Calculated properties

Crystal  Symmetry  Case  Theory  Remark  Result  experiment
intermetallic LaYNi10  Pmmm  -  r²SCAN  -  shear modulus 69 GPa; Young's modulus 181 GPa  -
CsNaTe (cesium sodium telluride)  P4/nmm  (001) facet  DD-RSH-CAM, as a correction to r²SCAN+rVV10  -  ionisation energy by DD-RSH-CAM 3.69 eV; electron affinity by DD-RSH-CAM -0.30 eV  -
YIn2Pb  P4/mmm  -  r²SCAN  -  bulk modulus 58 GPa  -
NaZr4Te8 (sodium zirconium telluride)  R-3m  -  r²SCAN  -  magnetic moment 0.0 μB per atom  -
Ga2Te3 (gallium telluride)  Imm2  -  r²SCAN  -  shear modulus 17 GPa; Young's modulus 42 GPa  -
Sr2Bi2S5 (strontium bismuth sulfide)  P-3m1  -  r²SCAN+rVV10  -  density 5.22 g/cm³; energy above competing phases 57 meV/atom; cohesive energy 4.02 eV/atom  -
hexagonal Ni2In  -  -  r²SCAN  -  volume 14 Å³ per atom  volume = 13.56 Å³/atom (diffraction)
cubic GaP(320) surface  -  -  r²SCAN+rVV10  may be polar  surface energy 1.4 J/m²  GaP (zinc-blende, F-43m): surface energy = 1.9 J/m² ((110) face)
intermetallic Cu7Ag(111) surface  Fm-3m  -  r²SCAN  -  surface energy 1.4 J/m²  -
Mn7Ru3  P21  -  r²SCAN  -  volume 14 Å³ per atom  -
MnNbOF5·4H2O  P21  -  r²SCAN+U+rVV10  -  density 2.77 g/cm³; energy above competing phases -5 meV/atom  MnNbOF5(H2O)4 (orthorhombic): density = 2.91 g/cm³ (powder, X-ray density)
wurtzite InP  P63mc  -  r²SCAN  no self-trapped carrier was found  hole self-trapping energy 0.00 eV  -
Ti6ON5  C2/m  -  r²SCAN+rVV10  -  shear modulus 179 GPa; Young's modulus 444 GPa  -
Mg2Rh3Si (magnesium rhodium silicide)  Cmmm  -  r²SCAN  -  calculated band gap 0.0 eV  -
intermetallic TcAl2  I4/mmm  -  r²SCAN  -  formation energy -0.5 eV per atom  -
SrPtGe3 (strontium platinum germanide)  I4mm  -  r²SCAN  -  formation energy -0.7 eV per atom  -
intermetallic TaW3  Immm  -  r²SCAN  -  density 18.62 g/cm³; energy above competing phases 5 meV/atom; cohesive energy 8.06 eV/atom; states at Fermi level 0.34 per eV per atom  -
ordered Mg0.8Hg0.2Se  P3m1  -  r²SCAN+rVV10  -  magnetic moment 0.0 μB per atom  -
LuBi7Sb8O32  C2  -  r²SCAN  -  formation energy -1.6 eV per atom  -
α-MnMoO4  C2/m  neutral v_O center, O-rich  r²SCAN  -  formation energy 5.0 eV  -
V2Te2O9  Fdd2  Bi_Te center  the study of a defect (r²SCAN, against HSE06's band edges)  -  defect's formation energy in mid-gap, under the growth that favours it 1.36 eV  -
Sc3Al2B2 (scandium aluminum boride)  Cmmm  -  r²SCAN, for its lowest face  -  surface energy 1.55 J/m²; work function 3.50 eV  -
Zr5TiN6 (zirconium titanium nitride)  C2/m  -  r²SCAN  -  surface energy of the lowest termination of the easiest face at the N-rich limit 1.50 J/m²  -
Mg2AsN3  Cmc21  -  r²SCAN+rVV10  -  density 3.85 g/cm³; energy above competing phases -160 meV/atom; cohesive energy 4.22 eV/atom  -